DFT results

InCu7O4 in C2/m, No. 12, +0.75% (001) biaxial strain | r²SCAN | theoretical Eg^dir 0.721 eV
Ba2TiRuO6 in I4/mmm, No. 139, lattice fixed to that of Sr2TiRuO6 | PBEsol (remark: doubtful: the cells may be in different spin or electronic states, so their differences needn't come from the stated change) | density of states within about 0.2 eV of the Fermi energy 0.589 states/eV per atom
LaCrO3 in Pm-3m | LDA (remark: not the ground state) | net magnetic moment μ 0.6 μ_B/atom
Heusler TiCo2Sn in Fm-3m, at 4.5 GPa | MACE-MPA-0 (machine-learned potential) | V/N 14 Å^3/atom; vs experimental value: TiCo2Sn (Fm-3m) at ambient pressure: volume 13.91 Å³/atom (diffraction)
Nb2WVO8 in Cmm2, No. 35, (001) biaxial strain, ε∥ = -4.5%, ε⊥ = 0 | HSEsol | largest local spin magnetic moment μ_spin 1.982 μ_B
Li3Nb2Ir3B in R3m, No. 160 | PBEsol | ρ 11.38 g/cm^3 | average nearest-neighbour interatomic distance 2.164 Å | a-axis lattice constant 5.557 Å | unit-cell parameter c 13.00 Å | Nb-site bond distance averaged over the first neighbor shell 2.756 Å
HfPbCSn in P3m1, on the lattice of GePbCSn | PBE | density of states within about 0.2 eV of the Fermi energy 0.533 states/eV per atom
Co2IrPd2Si5 in P4mm, at 9 GPa | PBEsol | a-axis lattice constant 2.810 Å | unit-cell parameter c 14.99 Å | ρ 9.306 g/cm^3 | average nearest-neighbour interatomic distance 2.440 Å | minimum distance from Pd to its nearest neighbors 2.567 Å | largest Pd–ligand distance in the first coordination shell 3.026 Å
CoNi2TeO6 in R3, No. 146, shear strain of +4.5% between the [11-20] and [0001] directions | MACE-MPA-0 (machine-learned potential) | strain energy 3.832 meV atom⁻¹ | stress in shear 2.451 GPa
Nb2CB in R-3m, No. 166 | r²SCAN | heat of formation -0.7 eV atom⁻¹
carbon (C), 2D sheet, +1.2% in-plane uniaxial strain perpendicular to the shortest lattice vector | PET-OMAD-S (machine-learned potential) | softest optical mode frequency at q = 0 (negative if unstable) 877.0 cm-1
CdZn7O8 in Amm2, No. 38, lattice fixed to that of MgZn7O8 | PBEsol | hole eff. mass (directional harmonic avg.) 0.276 mₑ
Rb3Co2ZnF9 in Cm | PBE+U | largest local spin magnetic moment μ_spin 2.780 μ_B
SZO (SrZrO3) in Imma, No. 74, -0.8% (001) biaxial strain | HSE06@PBE | theoretical Eg^dir 5.570 eV
Cu6PtGa in P4/mmm, -3% biaxial strain in the (110) plane, other dimensions held | PBE | average nearest-neighbour interatomic distance 2.551 Å | minimum distance from Pt to its nearest neighbors 2.579 Å | largest Pt–ligand distance in the first coordination shell 2.659 Å
HgBiO2 in P63/mmc, No. 194, 3 GPa | BLYP | density of states within about 0.2 eV of the Fermi energy 0.478 states/eV per atom
TaNBr in P-3m1, No. 164 | PBE+D3(BJ) | ρ 8.784 g/cm^3 | average nearest-neighbour interatomic distance 2.333 Å | a-axis lattice constant 3.208 Å | unit-cell parameter c 23.32 Å | average N-site bond length (6 nearest neighbors) 2.483 Å
NaScTe2 in I4/mcm | SCAN | V/N 32 Å^3/atom
PbRu3O8 in C2/m, -3% uniaxial strain along [001] | GFN1-xTB (tight binding) | strain energy 3.387 meV atom⁻¹ | uniaxial normal stress (compression negative) -2.423 GPa
tantalum nitride (TaN) in I41md, No. 109, -1% (001) biaxial strain | r²SCAN | CBM effective mass 0.44 mₑ
RuNi3Si2 in P-3m1, No. 164 | PBE (remark: doubtful: the average over energy may be far from the value at the Fermi level itself, and can even change the other way) | density of states within about 0.2 eV of the Fermi energy 0.587 states/eV per atom
SiMoN2Br4 in Amm2 | rev-vdW-DF2 | V/N 31 Å^3/atom
YNbCoAu in Amm2 | SevenNet-l3i5 (machine-learned potential) | V/N 19 Å^3/atom
Nb2Mo2CAs3 in P3m1 | PET-MAD-S 1.6 (machine-learned potential) | bulk modulus B 186 GPa